Simulation summary

crystal  symmetry  case  experiment  theory  volume per atom [Å3/atom]
PdPtGe  P63mc, #186  -  -  DFT (PBEsol)  15.6
CaRhSi  P4/nmm  -  -  PET-OMat-S (machine-learned potential)  20.1
ZrTiS4  C2/m  -  -  rVV10  21.4
SrNiPdGaSi  Pma2, #28  (2,2) superlattice  -  DFT (r2SCAN)  17.9
CrFePt6  P4/mmm, #123  (1,1) superlattice  -  DFT (LDA)  14.0
Fe3AlSi2  P4/mmm  -  -  DFT (r2SCAN)  10.6
hcp gold  P63/mmc, #194  -  volume = 17.77 Å³/atom (diffraction)  r²SCAN-L  18.2
ordered Mg0.5Zn0.5S  P3m1, #156  (2,2) superlattice  -  r²SCAN+rVV10  20.9
La2CoPdGe4Si2  P4mm, #99  (2,2) superlattice  -  PET-OMat-S (machine-learned potential)  19.0
MgYCuAsP  P3m1, #156  (2,2) superlattice  -  DFT (r2SCAN)  19.7
RhSiS  P21/c, #14  -  -  MACE-MPA-0 (machine-learned potential)  16.0
tetragonal zirconium(IV) oxide  -  -  volume = 11.13 Å³/atom (diffraction)  DFT (r2SCAN)  11.3